compound, symmetry, system, functional, result, experiment
AlGa2Ni2, P-3m1, -, r2SCAN meta-GGA, unit-cell parameter a 4.014 Å; c 4.837 Å; ρ 6.982 g/cm3; mean nearest-neighbour distance 2.414 Å; shortest bond length from Ga to its first coordination sphere 2.413 Å; longest Ga–X distance (X = first-shell neighbor) 2.890 Å, -
HgSrAsI, R-3m, -, HSE06+D3(BJ), calculated energy gap 0.18 eV, -
antiperovskite InSc3C, Pm-3m, -, DFT-LDA, average DOS within approximately ±0.4 eV of the Fermi level 0.356 states/eV per atom, -
platinum monosilicide, C2/m, -, r2SCAN meta-GGA, unit-cell parameter a 6.732 Å; b lattice parameter 3.873 Å; c 5.450 Å; ρ 11.45 g/cm3; mean nearest-neighbour distance 2.378 Å; conventional-cell β 114.3 °, PtSi (Pnma): density 12.4 g/cm³ (300 K)
rock-salt SnTe, Fm-3m, +3% uniaxial strain along [110], BLYP, average volume per atom 36.4 Å^3/atom, unstrained SnTe (Fm-3m): volume 31.55 Å³/atom (diffraction)
RuZrSi2, R-3m, -, DFT (PBEsol), bulk modulus B 177 GPa, -
Li2Hg2TeSe, C2/m, -, r2SCAN meta-GGA, hole effective mass (harmonic mean over directions) 0.306 m0, -
ScTi3, Cmcm, -, PET-OMat-S (machine-learned potential), frequency of the lowest Γ-point optical mode (negative values denote imaginary frequencies) 116.3 cm⁻¹, -
TiHfPb2Se6, P-1, -, PET-MAD-S 1.6 (machine-learned potential), Voigt–Reuss–Hill shear modulus 12.40 GPa; Young's modulus (Voigt–Reuss–Hill average) 31.59 GPa; largest normal-mode wavenumber at the simulation cell's Brillouin-zone center 270.9 cm⁻¹; Voigt-Reuss-Hill Poisson ratio ν_VRH 0.273; polycrystalline longitudinal elastic wave velocity v_l 2.433 km s⁻¹; aggregate shear-wave velocity V_S 1.359 km s⁻¹, -
TaLaCa2O6, R-3, -, GAM, average volume per atom 14.9 Å^3/atom, -
RbCrS2, R3m, -, MACE-MPA-0 (machine-learned potential), largest normal-mode wavenumber at the simulation cell's Brillouin-zone center 308.7 cm⁻¹, -
aluminium tetraoxycarbide, Cmc2_1, -1% [010] uniaxial strain, r2SCAN+D3(BJ)-ATM, static dielectric constant κ 5.9, -